Within DFT (PBEsol), ordered Ge$_{0.125}$Si$_{0.875}$ in R3 is found to have a volume of 18.3 Å³/atom. Within PET-OMat-S (machine-learned potential), CsCl-type AgLi is found to have a volume of 16.1 Å³/atom. Experimentally, AgLi (Pm-3m) has a volume of 15.90 Å³/atom (diffraction). Within DFT-LDA, C$_2$GeN$_8$Si$_3$ in Pm is found to have a volume of 9.0 Å³/atom. ordered Si$_{1.5}$Ge$_{0.5}$C in Imm2 was studied in SevenNet-l3i5 (machine-learned potential), where its volume equals 13.7 Å³/atom. 2H-tin disulfide was studied in PET-OMAD-S+D3(BJ) (machine-learned potential), where its volume equals 21.0 Å³/atom. Within DFT (PBEsol), AlCoCu in F$\bar{4}$3m is found to have a volume of 13.6 Å³/atom. Within DFT (PBE), VP2O7 in P21 is found to have a volume of 13.1 Å³/atom. As measured, it has a volume of 12.38 Å³/atom (diffraction). Within GFN1-xTB (tight binding), zinc-blende Sn$_{0.5}$Si$_{0.5}$ is found to have a volume of 27.4 Å³/atom. ordered In0.5Ga0.25Al0.25Sb in Cm was studied in DFT (PBE), where its volume equals 33.3 Å³/atom. Ba$_3$H$_6$N$_2$Se$_{12}$Sr in P$\bar{6}$ was studied in PET-MAD-S 1.6+D3(BJ) (machine-learned potential), where its volume equals 23.1 Å³/atom. Rb2ZnNiCl6 in P-3m1 was studied in MACE-MPA-0+D3(BJ) (machine-learned potential), where its volume equals 25.3 Å³/atom. AlAs$_2$GaInSb in C2 was studied in DFT (PBEsol), where its volume equals 26.4 Å³/atom.